[LDA] trigonal Se [P3_121] (remark: doubtful: it relaxed to a cell whose proportions differ from the given one's by over 8%): V/N = 22.8 A^3/atom [expt.: volume 27.10 Å³/atom (diffraction)]
[DD-RSH-CAM+SOC] orthorhombic Cd2MgTe3 [C222], C222 order with 27% unlike pairs: calculated electronic band gap = 1.51 eV
[LDA] AlB2-type CrB2, -0.5% uniaxial strain along [0001]: magnetization M = 0.00 Bohr magnetons per atom
[GGA-PBEsol] cubic NiSrBaSbO6 [F-43m]: V/N = 12.4 A^3/atom